HSE06+D3(BJ) run on Pt4Se3S5 (Pm) finished: calculated band gap = 0.71 eV
PBEsol run on rock-salt zirconium carbide, +2% strain along [111], no Poisson relaxation finished: calculated band gap = 0.00 eV
HSE06 run on chalcopyrite cadmium germanium phosphide, -1.5% uniaxial strain parallel to [001] finished: calculated band gap = 1.67 eV; vs experiment: unstrained CdGeP2 (I-42d): band gap 1.8 eV
RS-DDH run on CsZn2BO3Cl2 (R32), (0001)-plane biaxial strain: -1.5% finished: calculated band gap = 7.64 eV
HSE06 run on KLiSnS2 (C2/m) finished: calculated band gap = 2.34 eV
MS-PBEl run on Hf2TiVN (P4/mmm) finished: calculated band gap = 0.00 eV
LDA run on ScCu2Ga4 (R-3m) finished: calculated band gap = 0.00 eV
LAK run on K3Nb2BiO9 (P-3m1) finished: calculated band gap = 1.80 eV
PBEsol+D3(BJ) run on LiCdAs (P63mc) finished: calculated band gap = 0.00 eV
HSE06 run on ordered Ba0.5Ca0.5InAlTe4 (P422) finished: calculated band gap = 1.48 eV
QSGW run on Ga2AlN3 (P3m1), pressure: 10 GPa finished: calculated band gap = 4.91 eV; vs experiment: Ga2AlN3 (alloy, P63mc): band gap 4.09 eV (film, photoluminescence peak)
SCAN+rVV10 run on Ag2CdSiSe2Te2 (C2) finished: calculated band gap = 0.63 eV
rVV10 run on HfSn2Se4Te2 (C2/m) finished: calculated band gap = 0.00 eV
vdW-DF-cx run on Fe5Ir (C2/m) finished: calculated band gap = 0.00 eV
HSE06 run on hafnium lead carbide (P63/mmc), +1.5% biaxial strain parallel to (0001), zero out-of-plane strain finished: calculated band gap = 0.00 eV
rVV10 run on AlGeTe3 (C2/m) finished: calculated band gap = 0.67 eV
r²SCAN0 run on orthorhombic perovskite bismuth indate (Pna21), (010)-plane biaxial strain: +1.5% finished: calculated band gap = 5.26 eV
r²SCAN run on MnCo3Ga4 (P4/mmm) (remark: doubtful) finished: calculated band gap = 0.00 eV
HSE06 run on hafnium disulfide (R-3m) finished: calculated band gap = 1.71 eV; vs experiment: HfS2 (1T layered, P-3m1): band gap 2.0 eV
PBEsol run on Mg5Sn3Se8 (R-3m) finished: calculated band gap = 0.28 eV
PBEsol run on BaScMg2In2 (P-3m1) finished: calculated band gap = 0.00 eV
HSE06+D3(BJ) run on In2Ga6Se7S (P3m1), -0.5% biaxial strain in the (0001) plane finished: calculated band gap = 1.68 eV
HSE12 run on HfTaSi2 (P4/mmm), using the HfTaAl2 cell parameters finished: calculated band gap = 0.00 eV
DD-r²SCANH run on K2CdBr2Cl2 (C2/m) finished: calculated band gap = 6.38 eV